GW (G₀W₀@PBE) predicts that gallium aluminum antimonide (GaAl2Sb3) [P3m1] (+2.4% [0001] uniaxial strain) has a calculated min. direct gap of 0.791 eV.
GW (G₀W₀@PBE) gives GeO [P4/nmm] (at 1 GPa) a calculated min. direct gap of 2.480 eV.
HSE06@PBE predicts that magnesium zinc oxide (MgZn5O6) [Cm] (-1% [100] uniaxial strain) has a calculated min. direct gap of 2.949 eV.
HSE06 gives Ti2GeO6 [C222] a calculated min. direct gap of 5.262 eV.
HSE06 predicts that BaTiO2S [Pm] (-2.4% [010] uniaxial strain) has a calculated min. direct gap of 2.777 eV.
PBE0 gives ordered Na0.5Li0.5NbO3 [R3] (+1.5% shear, axes [0001] and [11-20]) a calculated min. direct gap of 5.306 eV.
PBEsol gives SnSiO4 [P21] (+0.75% shear strain between [001] and [010]) a calculated min. direct gap of 3.171 eV.
HSE06@PBE predicts that ordered In0.25Al0.75P [Pm] (pressure: 1 GPa) has a calculated min. direct gap of 2.465 eV.
PBEsol gives a two-dimensional (2D) nanosheet of bismuth telluride (Bi2Te3) (under an in-plane biaxial strain of -0.5%) a calculated min. direct gap of 1.252 eV.
PBE predicts that ordered In0.5Al0.5P0.5As0.5 [Pm] has a calculated min. direct gap of 1.093 eV.
HSE06 predicts that AlBN2 [P-62m] has a calculated min. direct gap of 3.887 eV.
HSE06@PBE gives silver niobium oxide (AgNbO3) [R-3] a calculated min. direct gap of 4.164 eV. Measurements on AgNbO3 (Pbcm) find a band gap of 2.8 eV (polycrystal, UV-vis absorption).
PBE predicts that epsilon-FeSi [P213] (at 2 GPa) has a calculated min. direct gap of 0.167 eV. When FeSi (cubic FeSi (B20), P213) at ambient pressure is measured, the smallest direct gap is 0.07 eV (single crystal, 7 K, spectroscopic ellipsometry).
GLLB-SC predicts that zincblende BAs has a calculated min. direct gap of 3.846 eV. Experiment gives BAs (F-43m) a smallest direct gap of 4.12 eV (298 K, ellipsometry).
HSE06@PBE predicts that BiSbSeTe2 [C2/m] ((100) plane strained biaxially by -0.8%) has a calculated min. direct gap of 0.459 eV.
HSE03 gives Cs2PdI6 [I4/mmm] a calculated min. direct gap of 1.351 eV.
GW (G₀W₀@PBEsol) predicts that aluminum niobium oxide (AlNbO4) [P-4m2] has a calculated min. direct gap of 3.697 eV.
PBE0@PBE predicts that CdZn5S6 [P3m1] has a calculated min. direct gap of 3.338 eV.
GLLB-SC predicts that PbSbAsO6 [P312] has a calculated min. direct gap of 3.733 eV.
GW (G₀W₀@PBE) predicts that wurtzite AlSb [P63mc] (+0.75% biaxial strain in the (0001) plane) has a calculated min. direct gap of 1.585 eV. Experiment gives unstrained AlSb (F-43m) a smallest direct gap of 2.3 eV.
HSE06@PBE predicts that RbOH [Cmcm] (+3% shear, axes [010] and [001]) has a calculated min. direct gap of 4.982 eV.
LDA gives ordered Ba0.5Sr0.5TiO3 [Pmm2] a calculated min. direct gap of 2.062 eV. In the lab, Ba0.5Sr0.5TiO3 (alloy, Pm-3m) shows a smallest direct gap of 3.96 eV (film, optical transmittance).
HSE06@PBE predicts that GeSi2N4 [R3m] ((11-20) plane strained biaxially by +1.2%) has a calculated min. direct gap of 3.898 eV.
PBE0 predicts that ordered Ge0.75Si0.25 [P-6m2] (+1% [0001] uniaxial strain) has a calculated min. direct gap of 1.514 eV.